With HSE06 hybrid DFT, we obtain for an atomically thin sheet of Sb4S3SeTe2 (uniaxial Δa/a_0 = +2%, with a the shortest lattice vector) (remark: doubtful) an electron affinity of 4.53 eV.

In experiments on CsCl (Pm-3m), the highest zone-centre phonon is 101 cm⁻¹ (film, far-infrared transmission). Calculations on rock-salt CsCl (Fm-3m) with PBE+D3(BJ) (remark: without LO-TO splitting) yield a top zone-centre optical mode of 99 cm-1.

Calculations on Cu2InGaO4 (No. 10) (uniaxially strained by -2% along [100]) with revPBE+D3(BJ) (remark: doubtful: the gap is so narrow that the bands may be inverted) yield an electron effective mass m* of 0.46 m_0.

With SevenNet-l3i5 (machine-learned potential), we obtain for Ba3HfNb2O9 (No. 123) a lowest optical phonon frequency at Γ (imaginary shown as negative) of 64.12 cm-1.

Calculations on SnAl4 (I4/mmm) with GGA-PBE yield a density of 3.944 g/cm3, a mean nearest-neighbor separation of 2.882 Å, a cell length a of 2.978 Å, a cell parameter along the c axis of 21.52 Å and a ⟨d⟩ from the Sn site to its 12 NNs of 3.159 Å.

Calculations on RuMo3Si8 (No. 65) (uniaxially strained by -1% along [010]) with PET-OMat-S (machine-learned potential) yield a mean atomic volume of 15.2 Å3/atom.

Calculations on SnS2 (No. 122) with r²SCAN+rVV10 yield a mean atomic volume of 26.9 Å3/atom.

With PW91, we obtain for Hf6CoNi3Si6 (No. 8) (-0.75% biaxial strain parallel to (001)) a calculated band-gap energy of 0.00 eV.

Experimentally, TlI (Cmcm) has a band gap of 2.79 eV. With PBE0, we obtain for CsCl-type TlI (No. 221) a calculated band-gap energy of 2.51 eV.

Calculations on InGa2SbAs2 (No. 156) with DFT-LDA yield an elastic stiffness c44 of 29.19 GPa, a Poisson's ratio (Voigt–Reuss–Hill average) of 0.276, a Vickers hardness (empirical model) of 4.916 GPa, a polycrystalline longitudinal sound velocity of 4.336 km/s, a polycrystalline transverse sound velocity of 2.413 km/s and a θ_D from elastic constants of 269.9 K.

Measurements on unstrained NbN (P63/mmc) find a volume of 10.55 Å³/atom (diffraction). With GGA-PBEsol, we obtain for delta′-NbN (P63/mmc) (+1.6% uniaxial strain along [0001]) a mean atomic volume of 10.5 Å3/atom.

With DFT-LDA, we obtain for ordered InP0.5As0.5 (No. 115) (-1% biaxial strain parallel to (001)) a (001) out-of-plane strain of 1.119 %.

With SevenNet-0 (machine-learned potential), we obtain for Rb3NbO8 (I-42m) a mean atomic volume of 18.0 Å3/atom.

With MACE-MPA-0 (machine-learned potential), we obtain for Au4PbBi (No. 216) a mean atomic volume of 22.4 Å3/atom.

As measured, CuInO2 (3-layer polytype, R-3m) has a highest zone-centre phonon of 678 cm⁻¹ (powder, Raman). Calculations on 2H-CuInO2 with PET-OMat-S (machine-learned potential) (remark: without LO-TO splitting) yield a top zone-centre optical mode of 679 cm-1.

Calculations on ordered AlP0.75As0.25 (No. 8) (ε = -3.6% along [010], all other strain components zero) with HSE06@PBE yield a calculated lowest direct band-gap energy E_dir of 2.102 eV.